First-principles data

MgAg<sub>6</sub>Cl<sub>8</sub> in Fm-3m (+1.6% biaxial strain parallel to (110), zero out-of-plane strain) was studied in PBE0@PBE, where its computed min. direct gap equals 3.385 eV.
Within PBEsol, an atomically thin sheet of gallium(II) telluride (GaTe) (in-plane uniaxial ε = +3%, ⊥ shortest lattice translation) is found to have an average nearest-neighbor distance ⟨d<sub>NN</sub>⟩ of 2.555 Å, a thickness excluding van der Waals radii of 4.945 Å, a shortest Te–X distance (X in the first shell) of 2.671 Å, a maximum first-shell Te–neighbour separation r<sub>max</sub> of 2.692 Å and an in-plane transverse strain of -0.578 %.
Within r2SCAN, calcium disilicide (CaSi<sub>2</sub>) in P4<sub>1</sub>32 is found to have a G<sub>VRH</sub> of 24.64 GPa, an isotropic Young's modulus in the Voigt–Reuss–Hill (VRH) scheme of 66.02 GPa, an elastic stiffness constant C<sub>11</sub> of 83.65 GPa, an elastic stiffness constant C<sub>12</sub> of 61.05 GPa, an elastic stiffness constant C<sub>44</sub> of 41.25 GPa and a Voigt-Reuss-Hill Poisson ratio ν<sub>VRH</sub> of 0.340.
ordered CdSnS<sub>1.5</sub>Te<sub>0.5</sub> in Pmmm was studied in PET-OMat-S (machine-learned potential), where its lowest optical-branch frequency at the BZ center (negative for an imaginary mode) equals -86.46 cm^-1.
Within PBE, ordered Ga<sub>0.375</sub>Al<sub>0.625</sub>As in P3m1 (P3m1 configuration, 12% heteroatomic pairs) is found to have a computed band-gap energy of 0.8 eV.
Within r2SCAN, Cd2GeSiO6 in R3 (+2.4% uniaxial strain along [0001]) is found to have a computed band-gap energy of 2.5 eV.
Within PET-OMAD-S (machine-learned potential), Al<sub>2</sub>In<sub>2</sub>BiAs<sub>2</sub>Sb in Pmm2 is found to have a K<sub>0</sub> of 50 GPa.
Within PBE, Fe<sub>2</sub>CoPd in P4/mmm is found to have a net magnetization of 1.8 μ_B/atom.
GaScN2 in P-4m2 was studied in PBE, where its volume per atom equals 13 Å3/atom.
ordered Cd<sub>0.5</sub>Zn<sub>0.5</sub>Te in P-4m2 (biaxial ε<sub>∥</sub> = -2.4%, (110) plane) was studied in PET-OMat-S (machine-learned potential) (remark: without LO-TO splitting), where its maximum zone-center phonon frequency (no LO-TO splitting) equals 166 cm^-1.
Hg2SSe in Cm was studied in PBE, where its volume per atom equals 29 Å3/atom.
LiIn<sub>2</sub>Sn in Fm-3m was studied in PBE (remark: doubtful), where its average v<sub>F</sub> equals 6.674 10⁵ m/s.
Within PBE+D3(BJ), GaB<sub>3</sub>N<sub>3</sub>P in Pmm2 is found to have a m<sub>h</sub>* (harmonic average over directions) of 0.609 m0.
Within SCAN, ScInAlN<sub>3</sub> in Cm (remark: doubtful: it includes the strain energy of another functional's geometry) is found to have a formation energy from the elements of -1.2 eV per atom.
Ga<sub>4</sub>Al<sub>4</sub>N<sub>7</sub>P in Cm (biaxial ε<sub>∥</sub> = -2.4%, (010) plane) was studied in PBEsol, where its maximum first-shell Ga–neighbour separation r<sub>max</sub> equals 2.166 Å and its out-of-plane strain normal to (010) equals 1.750 %.
Within SevenNet-l3i5 (machine-learned potential), TlO<sub>4</sub>I in F-43m is found to have a volume per atom of 24 Å3/atom.
B2 nickel monoaluminide was studied in PBE, where its density ρ equals 5.873 g cm⁻³, its average nearest-neighbor distance ⟨d<sub>NN</sub>⟩ equals 2.506 Å, its unit cell dimension a equals 2.893 Å and its average of the 8 shortest interatomic distances from the Al site equals 2.506 Å. As measured, it has a density of 5.9 g/cm³ (B2) and a = 2.88 Å.
Within PET-OMat-S (machine-learned potential), TaCuBr<sub>2</sub>F in Pmmm is found to have a lowest optical-branch frequency at the BZ center (negative for an imaginary mode) of -33.49 cm^-1.
silicon dioxide (SiO<sub>2</sub>) in P6<sub>2</sub>22 (biaxial ε<sub>∥</sub> = +2%, (10-10) plane) was studied in r2SCAN, where its strain energy equals 7.233 meV atom⁻¹ and its average in-plane normal stress (+ tensile, − compressive) equals 4.437 GPa.
ZrRh in Pm-3m was studied in vdW-DF-C09, where its average DOS within approximately ±0.2 eV of the Fermi level equals 0.927 states/eV per atom and its average v<sub>F</sub> equals 5.614 10⁵ m/s.
PbCdSSe in P3m1 (at the lattice parameters of PbZnSSe) was studied in PBE+D3(BJ) (remark: doubtful: the gap is so narrow that the bands may be inverted), where its CBM effective mass equals 0.11 m0.
ordered Hf<sub>0.5</sub>Zr<sub>0.5</sub>S<sub>2</sub> in P-3m1 (+2.4% biaxial strain parallel to (0001), zero out-of-plane strain) was studied in PET-MAD-S 1.6+D3(BJ) (machine-learned potential), where its strain energy equals 12.82 meV atom⁻¹ and its average in-plane normal stress (+ tensile, − compressive) equals 3.648 GPa.
Within rev-vdW-DF2, Ge<sub>2</sub>SbAsS<sub>5</sub> in P3m1 is found to have a volume per atom of 21 Å3/atom.
rhodium sesquioxide (Rh<sub>2</sub>O<sub>3</sub>) in R-3c (+1.5% biaxial strain parallel to (10-10), zero out-of-plane strain) was studied in PBE, where its computed min. direct gap equals 0.762 eV. Experiment gives unstrained Rh2O3 (III, Pbca) a band gap of 1.2 eV.